DFT results

* As2 P2 Zn4 Zr1 [#123]: DFT (LDA) elastic modulus C33 185.7 GPa, elastic modulus C44 25.76 GPa
* altaite (PbTe): SevenNet-l3i5 (machine-learned potential) atomic volume 35.4 Å³ per atom; vs experiment: volume 33.61 Å³/atom (298 K, diffraction)
* In2GaAl3P3As3 [Cm], (010) surface, 12.1 Å film: PBEsol+D3(BJ) calculated min. direct gap 1.417 eV
* As1 In3 P2(010) slab [#44], 12.6 Å film: HSE06@PBE calculated min. direct gap 1.348 eV